First-principles data

| crystal | symmetry | case | functional | remark | result | experiment |
|---|---|---|---|---|---|---|
| cadmium magnesium telluride CdMgTe2 | P-4m2 | - | GGA-PBEsol | - | hole mass (harmonic mean over directions) 0.272 m_e | - |
| gold manganese oxide Au2MnO3 | Pmmn | - | PBE+U | - | volume 13.7 Å³/atom | - |
| nickel zinc silicide Ni10Zn3Si3 | Amm2 | (010) plane strained biaxially by -0.75% | MACE-MPA-0 (machine-learned potential) | - | energy relative to the unstrained cell 0.492 meV/atom; mean in-plane stress, positive in tension -0.927 GPa | - |
| Ga2PAs | Pmn21 | (001) plane strained biaxially by +1% | HSE06@PBE | - | computed smallest direct gap 1.774 eV | GaP0.5As0.5 (alloy, F-43m): smallest direct gap 2.04 eV (polycrystal, 1e+17 carriers per cm³, 300 K, electroreflectance) |
| manganese iridium rhodium silicide Mn4Ir3RhSi4 | Pm | under uniaxial strain of -2.4% in the [010] direction | GGA-PBE | - | magnetic moment 1.16 μB/atom | - |
| K4CdP2 | R-3m | - | GGA-PBE | doubtful | lattice constant c 27.31 Å | c = 26.984 Å (single crystal, single-crystal X-ray diffraction) |
| GeBiSbS4 | I-4m2 | - | r2SCAN meta-GGA | - | formation energy -0.20 eV/atom | - |
| orthorhombic tridymite (SiO2) | C2221 | +1.5% uniaxial strain along [100] | PBE0 | - | computed band gap 7.95 eV | unstrained SiO2 (hexagonal, P3121): band gap 8.9 eV (direct) |
| Na3AsS4 | P-421c | - | SevenNet-l3i5 (machine-learned potential) | - | elastic constant C11 38.18 GPa; elastic constant C12 7.17 GPa; elastic constant C13 10.74 GPa; elastic constant C33 30.35 GPa; elastic constant C44 -8.23 GPa | - |
| hafnium titanium nitride HfTi6N7 | I4/mmm | (001) plane strained biaxially by +1% | r2SCAN meta-GGA | - | volume 10.0 Å³/atom | - |
| SiC3 | P-4m2 | +4.5% biaxial strain in the (001) plane | TPSS | - | energy relative to the unstrained cell 53.79 meV/atom; mean in-plane stress, positive in tension 22.11 GPa | - |
| HgGaSSe | - | 2D sheet | DFT-LDA | doubtful | work function 6.02 eV | - |
| chromium vanadium oxide CrVO4 | Cmcm | constrained to the CrPO4 lattice | r2SCAN meta-GGA | - | largest spin moment on one atom 2.790 μB | unstrained CrVO4 (CrVO4 type, Cmcm): ordered moment 2.1 μB (for Cr, neutron diffraction) |
| Ca2In3As3 | P4mm | - | PET-OMat-S (machine-learned potential) | - | shear modulus (Hill average) 13.05 GPa; Young's modulus (Hill average) 34.44 GPa; elastic constant C11 55.85 GPa; elastic constant C12 26.80 GPa; elastic constant C13 21.53 GPa; elastic constant C33 40.31 GPa | - |
| Mn4N | Pm-3m | - | GGA-PBEsol | doubtful | density 7.666 g/cm³; mean distance to the nearest neighbour 2.003 Å; lattice constant a 3.700 Å; mean distance from the Mn site to its first shell of neighbours 2.361 Å | density 6.76 g/cm³ (X-ray), a = 3.85 Å (L'1) |
| Cs2CdPbBr6 | Fm-3m | - | PBE+D3(BJ) | - | computed band gap 1.72 eV | - |